Boltzmann equation in r2SCAN gives Cd3ZnS4 in I-42m (temperature: 300, grain: 20) an average κL at 300 K (BTE, r2SCAN) of 9.38 W/m-K, a lattice thermal conductivity along the least conductive direction at 300 K (BTE, r2SCAN) of 8.83 W/m-K, a r2SCAN Boltzmann-transport lattice thermal conductivity anisotropy (highest/lowest direction) at 300 K of 1.09, an average phonon linewidth-to-frequency ratio at 300 K from the Boltzmann transport equation with r2SCAN of 0.85 %, a relative coherence contribution to the lattice thermal conductivity at 300 K (BTE, r2SCAN) of 0.89 % and an average lattice thermal conductivity at 300 K for a grain size of 20 nm (r2SCAN) of 2.04 W/m-K.
Boltzmann equation in r2SCAN+rVV10 predicts that Bi2SeS2 in Pnma (temperature: 300) has an average κL at 300 K (BTE, r2SCAN) of 1.21 W/m-K, an average phonon linewidth-to-frequency ratio at 300 K from the Boltzmann transport equation with r2SCAN of 4.06 % and a relative coherence contribution to the lattice thermal conductivity at 300 K (BTE, r2SCAN) of 14.83 %. In experiments on it, the thermal conductivity is 0.87 W/(m K) (polycrystal, 99% dense, 295 K, less the electrons' part, laser flash).
Boltzmann equation in r2SCAN predicts that CdCa5O6 in C2/m (temperature: 300) has an average κL at 300 K (BTE, r2SCAN) of 8.29 W/m-K, a κ_lat along the lowest-conductivity axis (T = 300 K, r²SCAN) of 7.40 W/m-K, a r2SCAN Boltzmann-transport lattice thermal conductivity anisotropy (highest/lowest direction) at 300 K of 1.31 and an average phonon linewidth-to-frequency ratio at 300 K from the Boltzmann transport equation with r2SCAN of 1.87 %.
Boltzmann equation in r2SCAN predicts that Mg5SeS4 in R-3m (temperature: 300) has an average κL at 300 K (BTE, r2SCAN) of 6.14 W/m-K, a lattice thermal conductivity along the least conductive direction at 300 K (BTE, r2SCAN) of 4.88 W/m-K, a r2SCAN Boltzmann-transport lattice thermal conductivity anisotropy (highest/lowest direction) at 300 K of 1.39, an average phonon linewidth-to-frequency ratio at 300 K from the Boltzmann transport equation with r2SCAN of 1.66 % and a relative coherence contribution to the lattice thermal conductivity at 300 K (BTE, r2SCAN) of 8.24 %.
Boltzmann equation in r2SCAN predicts that La2C3N6 in R-3c (temperature: 300) has an average κL at 300 K (BTE, r2SCAN) of 1.37 W/m-K, a κ_lat along the lowest-conductivity axis (T = 300 K, r²SCAN) of 1.01 W/m-K, a r2SCAN Boltzmann-transport lattice thermal conductivity anisotropy (highest/lowest direction) at 300 K of 2.08, an average phonon linewidth-to-frequency ratio at 300 K from the Boltzmann transport equation with r2SCAN of 7.84 % and a relative coherence contribution to the lattice thermal conductivity at 300 K (BTE, r2SCAN) of 27.86 %.
Boltzmann equation in r2SCAN gives TaNbO4 in I41md (temperature: 300, grain: 20) an average κL at 300 K (BTE, r2SCAN) of 2.69 W/m-K, a lattice thermal conductivity along the least conductive direction at 300 K (BTE, r2SCAN) of 2.52 W/m-K, a r2SCAN Boltzmann-transport lattice thermal conductivity anisotropy (highest/lowest direction) at 300 K of 1.20, an average phonon linewidth-to-frequency ratio at 300 K from the Boltzmann transport equation with r2SCAN of 7.04 %, a relative coherence contribution to the lattice thermal conductivity at 300 K (BTE, r2SCAN) of 28.38 % and an average lattice thermal conductivity at 300 K for a grain size of 20 nm (r2SCAN) of 2.02 W/m-K.
Boltzmann equation in r2SCAN+rVV10 gives CdI2-type YbI2 (temperature: 300) an average κL at 300 K (BTE, r2SCAN) of 1.87 W/m-K, a κ_lat along the lowest-conductivity axis (T = 300 K, r²SCAN) of 0.60 W/m-K, a lattice thermal conductivity anisotropy κ_max/κ_min at 300 K (r2SCAN) of 4.15, a mean relative phonon linewidth at 300 K (r2SCAN) of 2.1 % and a relative coherence contribution to the lattice thermal conductivity at 300 K (BTE, r2SCAN) of 1.47 %.
Boltzmann equation in r2SCAN gives wurtzite ZnSe in P63mc (temperature: 300, grain: 1) an average κL at 300 K (BTE, r2SCAN) of 16.89 W/m-K, a lattice thermal conductivity along the least conductive direction at 300 K (BTE, r2SCAN) of 16.58 W/m-K, a r2SCAN Boltzmann-transport lattice thermal conductivity anisotropy (highest/lowest direction) at 300 K of 1.06, an average phonon linewidth-to-frequency ratio at 300 K from the Boltzmann transport equation with r2SCAN of 0.91 %, a relative coherence contribution to the lattice thermal conductivity at 300 K (BTE, r2SCAN) of 0.31 % and an orientationally averaged lattice thermal conductivity κ_lat for 1 nm grains at 300 K from the Boltzmann transport equation with r2SCAN of 0.568 W/m-K. In the lab, ZnSe (F-43m) shows a thermal conductivity of 0.19 W/(cm K) (300 K, lattice part).